DFT results

Formula, Space group, System, Theory, Remark, Result, measured
Ni3Ag3Sn2, Pmm2, -1.6% uniaxial strain along [001], MACE-MPA-0 (machine-learned potential), -, volume 16.0 Å³ per atom, -
CsRbBr2, R-3m, -, PBE, -, K0 11 GPa, -
trigonal TiSiC₂, P3m1, -, MACE-MPA-0 (machine-learned potential), -, G_VRH 70.69 GPa; Hill-averaged Young's modulus 185.4 GPa; single-crystal elastic constant C11 293.3 GPa; single-crystal elastic constant C12 131.3 GPa; single-crystal elastic constant C13 90.20 GPa; single-crystal elastic constant C33 273.6 GPa, -
zinc blende ZnSe, F4̄3m, "-2.25% biaxial strain in the (110) plane, other dimensions held", HSE06@PBE, -, calculated bandgap energy 2.52 eV, "unstrained ZnSe (cubic, F-43m): band gap 2.67 eV (300 K)"
monoclinic Cd₃S₂Te, C2/m, +1.5% shear strain between [010] and [100], MACE-MPA-0 (machine-learned potential), -, strain energy per atom 0.139 meV/atom; shear stress 0.273 GPa, -
quadruple perovskite CaCu₃Ti₄O₁₂, -, +0.75% biaxial strain in the (001) plane, PBE, -, volume 10.5 Å³ per atom, unstrained CaCu3Ti4O12 (Im-3): volume 10.01 Å³/atom (diffraction)
trigonal Al₂S₂Se, P3̄m1, -, RPBE, -, directionally averaged hole effective mass (harmonic mean) 0.661 mₑ, -
tetragonal CoRh, P4/mmm, at 6 GPa, PBE, -, volume 12.3 Å³ per atom, -
β-SiC, -, +1% uniaxial strain along [001], GFN1-xTB (tight binding), -, lowest ω_opt(Γ) (< 0 if imaginary) 682.0 1/cm, -
Ti2CN, R-3m, +3% uniaxial strain along [1-100], PET-MAD-S 1.6 (machine-learned potential), -, volume 10.0 Å³ per atom, -
monoclinic Hf₄Cr₃N₇, C2/m, -, r²SCAN, -, calculated bandgap energy 0.00 eV, -
orthorhombic ordered Ga₀.₅Al₀.₅N, Pmn2₁, -3% biaxial strain in the (100) plane, PW91, -, effective mass of electrons 0.28 mₑ, -
cubic Y₃GaC, Pm3̄m, -, r²SCAN, -, calculated bandgap energy 0.00 eV, -
tetragonal CdSnSe₂, P4mm, -, LDA, -, formation energy per atom -0.20 eV/atom, -
rock-salt LaAs, Fm-3m, -3% biaxial strain in the (001) plane, PBEsol+SOC, doubtful, density of states N(E) averaged over approximately EF ± 0.2 eV 0.123 states/eV per atom, -
NbRh2CuAl8, Cmmm, -, MACE-MPA-0 (machine-learned potential), -, G_VRH 51.46 GPa; Hill-averaged Young's modulus 134.1 GPa, -